Task: estimate the PBEsol+D3(BJ) result for CsPS3 (Immm) (remark: doubtful: it relaxed to a cell whose proportions differ from the given one's by over 8%).
Answer: formation energy per atom -0.8 eV/atom

Task: estimate the PET-MAD-S 1.6 (machine-learned potential) result for A15 Nb<sub>3</sub>Si ([110] axis strained uniaxially by -0.5%).
Answer: volume per atom 17 Å³/atom
As measured, unstrained Nb3Si (Pm-3m) has a volume of 18.79 Å³/atom (diffraction).

Q: What does GFN1-xTB (tight binding) give for WMo3S8 (P-6m2) (+1.12% shear strain between [1-100] and [0001]) (remark: doubtful: it relaxed to a cell whose proportions differ from the given one's by over 8%)?
A: The energy relative to the unstrained structure is 0.052 meV/atom and the shear stress τ is 0.089 GPa.

Task: estimate the HSE06 result for RbCsCd<sub>2</sub>As<sub>2</sub> (P-3m1, no. 164).
Answer: formation energy per atom -0.5 eV/atom